formula	symmetry	system	method	average volume per atom [A^3/atom]	measured
Zr2Co2NiCuIn2	P-4m2	-	DFT (r2SCAN)	16	-
orthorhombic GaLaTe₃	Pnma	-	r2SCAN+rVV10	29	-
cubic Ni₂Cr₃C	P4₁32	-	DFT (r2SCAN)	11	-
orthorhombic TcAs₃	Pnma	-	hybrid DFT (HSE06)	18	-
Ga2SiS5	I222	-	r2SCAN+rVV10	21	-
hexagonal BeScCCl	P6₃mc	-	DFT (r2SCAN)	13	-
BaMnNi3ZnGaGeAs	P4/nmm	-	DFT (r2SCAN)	17	-
Na2Li4Co2O5	Pmn21	-	r2SCAN+U	11	-
cubic MnV	Pm-3m	-	DFT (r2SCAN)	13	volume = 12.19 Å³/atom (diffraction)
La2FeRhTe6	P21/m	-	r2SCAN+rVV10	27	-
tetragonal Cu₂BiNaF₈	I422	-	r2SCAN+U	13	-
triclinic WPbO₃	P1	-	r2SCAN+U	15	-
trigonal InBiSe₃	P3	no spin	r2SCAN+rVV10	29	-
monoclinic FeRhO₆S	P2₁/c	-	r2SCAN+U+rVV10	11	-
Ni2PtO4	Imma	-	r2SCAN+U	11	-
Mg2ZrAu	P3	-	DFT (r2SCAN)	20	-
rhombohedral FeGeTe₃	R3m	-	r2SCAN+rVV10	26	-
GaNbMoO7	P-1	-	r2SCAN+rVV10	11	-
triclinic ZnGe₂(NH₃)₂(CH₃)₂SeS₃	P1	-	hybrid DFT (HSE06)	19	-
orthorhombic Ga₃LaO₆	Pna2₁	-	r2SCAN+rVV10	13	-
RuRe2O6	Pbcn	-	DFT (r2SCAN)	10	-
tetragonal MoCuCsS₄	I-4	-	DFT (r2SCAN)	27	-
orthorhombic VTiLiO₄	Cmcm	-	DFT (r2SCAN)	11	-
orthorhombic RhScB	Pbam	-	DFT (r2SCAN)	13	-
monoclinic VCr₂Ga₂O₈	C2/m	-	r2SCAN+U	11	-
Na10Ni7Al12O36	C2/m	-	DFT (r2SCAN)	10	-
NaLiCuOF2	P-1	-	DFT (r2SCAN)	10	-
Sr2ZnSiS5	Cc	-	DFT (r2SCAN)	24	-
In2SiO5	P21/c	-	DFT (r2SCAN)	13	-
monoclinic Ga₂FeS₅	P2₁	-	r2SCAN+rVV10	18	-
beta-AlGaO₃	-	-	r2SCANh	10	-
monoclinic Ti₅C₂S	C2/m	-	DFT (r2SCAN)	13	-